Simulation summary

hexagonal TiCo₆Si₂ [P-6], pressurized to 9 GPa by DFT-PBEsol → near-Fermi-level density of states (DOS, window half-width ≈ 0.2 eV) 1.034 states/eV per atom
monoclinic Cu₃NiPt₂ [Cm] by SevenNet-0 (machine-learned potential) → VRH shear modulus G 55.53 GPa, Hill Young's modulus E_H 152.3 GPa, VRH Poisson's ratio 0.371, polycrystalline P-wave velocity 4.471 km/s, polycrystalline shear wave velocity 2.022 km/s, elastic Debye temperature θ_D 288.4 K
orthorhombic Sn₂BiKO₆ [Amm2], uniaxial strain ε = -1% along [010] by DFT-PBE → theoretical minimum direct energy gap 1.760 eV
trigonal ordered Sn₀.₂Si₀.₈C [P3m1], (11-20)-plane biaxial strain: +1.5% by MACE-MPA-0+D3(BJ) (machine-learned potential) → lowest zone-center optical phonon frequency (negative if imaginary) 93.75 1/cm
trigonal PtMnSe₂ [P-3m1] by DFT (LDA) → V/N 16.9 Å³ per atom
monoclinic ordered Zn₀.₅Cd₀.₅S₀.₅Se₀.₅ [Pm], ε = +2% along [010], all other strain components zero by DFT (r2SCAN) → mean nearest-neighbor separation 2.446 Å, shortest Cd nearest-neighbour distance 2.546 Å, distance from cadmium to the furthest atom in its first coordination sphere 2.650 Å
hexagonal ordered InGa₀.₅Al₀.₅O₃ [P-6m2], pressurized to 8 GPa by DFT (LDA) → V/N 10.5 Å³ per atom
rhombohedral CrSiTe₃ [R-3] by LDA (VWN) → max. atomic spin moment m_s 3.027 μ_B; vs experiment: ordered moment 2.8 μB (rhombohedral van der Waals layered, single crystal, for Cr, 2 K, isothermal magnetization)
Sc2InAlN4 [R3m], +0.5% biaxial strain in the (0001) plane by DFT-PBEsol → theoretical energy gap 0.90 eV
Zr2Ge2PF [P4mm] by DFT-PBE (remark: doubtful) → near-Fermi-level density of states (DOS, window half-width ≈ 0.2 eV) 0.285 states/eV per atom
monoclinic ordered Ge₁.₅Si₁.₅N₄ [Pm], uniaxial strain ε = +0.5% along [001] by rev-vdW-DF2 → electron effective mass m* 0.37 m_e
CdCl2 [R-3m] by DFT (LDA) → V/N 23.4 Å³ per atom; vs experiment: volume 24.94 Å³/atom (diffraction)
trigonal Cu₂PI [P3m1] by PBEsol+D3(BJ) → V/N 20.5 Å³ per atom
Ag2PdSn [F-43m], on the lattice of Ag2NiSn by DFT-PBEsol → mean nearest-neighbor separation 2.757 Å, mean distance between the palladium site and the 8 closest atoms 2.757 Å
MgCd2Zn3O6 [C222], +1% biaxial strain in the (010) plane by DFT-PBE → direction-averaged hole mass m_h (harmonic mean) 0.381 m_e, E_strain 0.634 meV/atom, ⟨σ_∥⟩ (tension positive) 0.762 GPa
LiY2Si2 [P4/mbm] by MACE-MPA-0 (machine-learned potential) → enthalpy of formation -0.69 eV per atom